DFT results

| crystal | symmetry | system | expt. | method | average volume per atom [Å³/atom] |
|---|---|---|---|---|---|
| Au₂CdSiO₄ | #82 | - | - | HSE06 hybrid DFT | 14 |
| K₂SiSe₄ | #12 | - | - | r2SCAN+rVV10 | 30 |
| Al₃AgTb | #119 | - | - | r2SCAN+rVV10 | 19 |
| orpiment (arsenic(III) sulfide) | - | - | volume = 23.38 Å³/atom (diffraction) | r2SCAN+D4 | 24 |
| AlSr₃Ge₂ | #62 | - | - | r2SCAN meta-GGA | 30 |
| Ti₅CO₂N₂ | #166 | - | - | r2SCAN meta-GGA | 10 |
| Hg₄TeS₃ | #31 | - | - | r2SCAN+rVV10 | 28 |
| PbGa2I6 | R3 | - | - | r2SCAN+rVV10 | 40 |
| Cu₂SrSi₂ | #139 | - | volume = 17.64 Å³/atom (diffraction) | r2SCAN meta-GGA | 17 |
| GaMg₂LiS₄ | #121 | - | - | r2SCAN+rVV10 | 21 |
| SnAuSb | #198 | no spin | - | r2SCAN+rVV10 | 25 |
| Gd4Bi3 | I-43d | - | - | r2SCAN+rVV10 | 30 |
| MnZr₁₅Si₁₆ | #5 | - | - | r2SCAN meta-GGA | 17 |
| Sn₄CaTe₅ | #87 | - | - | r2SCAN meta-GGA | 33 |
| Zn8GeSi7Sb16 | I-4 | - | - | HSEsol | 27 |
| Co₄HfGe₂ | #136 | - | - | r2SCAN meta-GGA | 13 |
| Bi₃AsTe₆ | #160 | - | - | r2SCAN+rVV10 | 33 |
| langasite-type CTGS | - | - | volume = 12.35 Å³/atom (diffraction) | HSE06 hybrid DFT | 12 |
| NiGe(BO3)2 | R-3 | - | - | r2SCAN+U | 9 |
| HfYB₄ | #47 | - | - | r2SCAN meta-GGA | 11 |
| Ruddlesden-Popper Sr2HfO4 | I4/mmm | - | - | r2SCAN+rVV10 | 15 |
| InHg₂AgTe₄ | #121 | - | - | r2SCANh | 35 |
| Tl₄Ho₅ | #193 | - | - | r2SCAN meta-GGA | 27 |
| zeta′-SnAu₅ | - | - | volume = 17.88 Å³/atom (diffraction) | DFT (PBEsol) | 18 |